Simulation summary

Task: estimate the DFT-LDA result for C₈H₂₈F₆N₂O₄V₂ in P1̄, #2 (at 2 GPa).
Answer: highest spin moment of any atom 0.959 Bohr magnetons

Q: What does N12-SX give for Mg2 O3 V1 in Immm, #71?
A: The highest spin moment of any atom is 2.524 Bohr magnetons.

Task: estimate the LMBJ result for Mg1 Mn1 Se2 in P4̄m2, #115 (at 3 GPa).
Answer: highest spin moment of any atom 4.226 Bohr magnetons

Q: What does HSE give for UFeS3 in Cmcm (+2.4% uniaxial strain along [001]) (remark: doubtful: it relaxed to a cell whose proportions differ from the given one's by over 8%)?
A: The highest spin moment of any atom is 3.541 Bohr magnetons, the energy relative to the unstrained structure is 4.346 meV atom⁻¹ and the applied uniaxial stress (σ > 0 for tension) is 2.710 GPa.

Q: What does PBE+U give for KNa2MnO3 in Pnma?
A: The highest spin moment of any atom is 3.890 Bohr magnetons.

Task: estimate the r²SCAN result for gadolinium scandium oxide in P6₃/mmc, #194.
Answer: highest spin moment of any atom 6.743 Bohr magnetons

Q: What does r²SCAN give for Ni1 O3 Pt1 in R3̄, #148?
A: The highest spin moment of any atom is 1.608 Bohr magnetons.

Q: What does r²SCAN give for O5 Pr2 S2 Zr2 in I4/mmm, #139 (biaxial ε_∥ = +3%, (001) plane)?
A: The highest spin moment of any atom is 1.860 Bohr magnetons and the mean in-plane stress (negative in compression) is 6.189 GPa.

Q: What does TM give for C14H8Fe2N6O4S4 in P-1?
A: The highest spin moment of any atom is 2.030 Bohr magnetons.

Task: estimate the HISS result for TlPrCdSe3 in Cmcm (on the lattice of CsPrCdSe3).
Answer: highest spin moment of any atom 1.994 Bohr magnetons

Task: estimate the PBEsol0 result for Cd1 F6 Mo1 in R3̄, #148 (biaxial ε_∥ = -0.8%, (0001) plane).
Answer: highest spin moment of any atom 1.289 Bohr magnetons

Task: estimate the HSE result for Ba1 Ir1 K2 O4 in I4̄m2, #119 (biaxial ε_∥ = -1%, (001) plane).
Answer: highest spin moment of any atom 1.731 Bohr magnetons, energy relative to the unstrained structure 2.371 meV atom⁻¹ and mean in-plane stress (negative in compression) -1.943 GPa

Task: estimate the PBE+U result for As2 Fe2 O7 in C2/m, #12.
Answer: highest spin moment of any atom 3.750 Bohr magnetons

Q: What does r²SCAN give for AlVO3 in C2/m (spins up-up-down)?
A: The highest spin moment of any atom is 1.780 Bohr magnetons and the relative energy (FM start = 0) is -7.428 meV per V atom.

Task: estimate the HSE result for C1 Cr1 Hf4 N4 in I4mm, #107.
Answer: highest spin moment of any atom 3.219 Bohr magnetons

Q: What does HSEsol give for Sr2NiWO6 in I4/m (-2% uniaxial strain along [001])?
A: The highest spin moment of any atom is 1.723 Bohr magnetons.
In the lab, unstrained Sr2NiWO6 (tetragonal B-site ordered double perovskite, I4/m) shows an ordered moment of 1.9 μB (for Ni, 1.5 K, neutron powder diffraction).